DFT results

Pt5Sn (Cmmm), (010) surface, 11.9 Å thin film
functional: TM
calculated bandgap: 0.00 eV

NbCl3Br (C2/m)
functional: HSE06+D3
calculated bandgap: 2.08 eV

Ta2TiO6 (P42/mnm), (001) surface, 17.8 Å film
functional: HSE06 hybrid DFT
calculated bandgap: 0.00 eV

Ti2Rh3Cu, (10-10)-oriented slab, around 7 Å thick, {211} surface in the parent cubic setting, substitutional Mn on the outermost Cu sites
functional: HSEsol
calculated bandgap: 0.00 eV

Ca2CdSb2 (Pnma), (110) surface, 7.7 Å thin film
functional: HSE03
calculated bandgap: 0.84 eV

MgTa4Rh5 (P4/mmm), (101) surface, 11.4 Å thin film
functional: HSE06 hybrid DFT
calculated bandgap: 0.00 eV

SrMnTeO6 (P312), (11-20) surface, 5.1 Å thin film
functional: HSE06 hybrid DFT
calculated bandgap: 3.04 eV

Ca6Sn2O (P-3m1)
functional: HSE06 hybrid DFT
calculated bandgap: 0.42 eV

Y3PdIn2Al3 (P-62m), (10-10) surface, 6.2 Å thin film
functional: HISS
calculated bandgap: 0.00 eV

V5W4Ru (P4/mmm)
functional: HSE12s+SOC
calculated bandgap: 0.00 eV

MgCu2Zn4 (I4/mmm), (101) surface, 7.7 Å thin film
functional: HSE06 hybrid DFT
calculated bandgap: 0.00 eV

PtSe2 (R-3m), 2D slab, 5-layer-thick film
functional: r2SCAN meta-GGA
calculated bandgap: 0.42 eV
measured: PtSe2 (1T monolayer, P-3m1): band gap = 1.79 eV (monolayer, film, scanning tunneling spectroscopy)

BeTl2GeTe4 (I-42m), (001) surface, 16.4 Å thin film
functional: DFT-LDA
calculated bandgap: 0.24 eV

Sc2TaNbGe2, (001) film, about 15 Å thick, with Ti for the outermost Sc
functional: HISS
calculated bandgap: 0.00 eV

orthorhombic YInO3, (001) surface, 10.9 Å thin film
functional: r2SCAN meta-GGA
calculated bandgap: 2.48 eV
measured: bulk YInO3 (P63cm): band gap = 3.8 eV (powder, diffuse reflectance edge)

MgPbSnS3 (P3m1)
functional: HISS
calculated bandgap: 0.63 eV

Ni3GeSe4 (I-42m), (100) surface, 10.7 Å thin film
functional: HSE06 hybrid DFT
calculated bandgap: 0.00 eV

NaBaAgSnSe4 (I-4), (100) surface, 7.4 Å thin film
functional: DFT (PBEsol)
calculated bandgap: 1.64 eV

Au2Cu3In (P-62m)
functional: DFT (PBEsol)
calculated bandgap: 0.00 eV

HfSi2, (0001)-oriented slab, thickness of about 11 Å, with substitution of the outermost Hf by V
functional: DFT (PBEsol)
calculated bandgap: 0.00 eV

LaTeO4F (C2/m)
functional: DFT-LDA
calculated bandgap: 3.08 eV

YIr4Ge6 (I-42m), (001) surface, 8.9 Å thin film
functional: HSE06 hybrid DFT
calculated bandgap: 0.00 eV

alpha-Zr2N2S, (11-20) surface, 5.4 Å thin film
functional: HSE03
calculated bandgap: 1.50 eV
measured: Zr2N2S (P63/mmc): optical gap = 2.9 eV (film, nanostructure, 99 nm, ellipsometry)

CaGe3 (I4/mmm), (101) surface, 12.6 Å thin film
functional: DFT-LDA
calculated bandgap: 0.00 eV
measured: bulk CaGe3 (I4/mmm): band gap = 0 eV (a metal, no gap)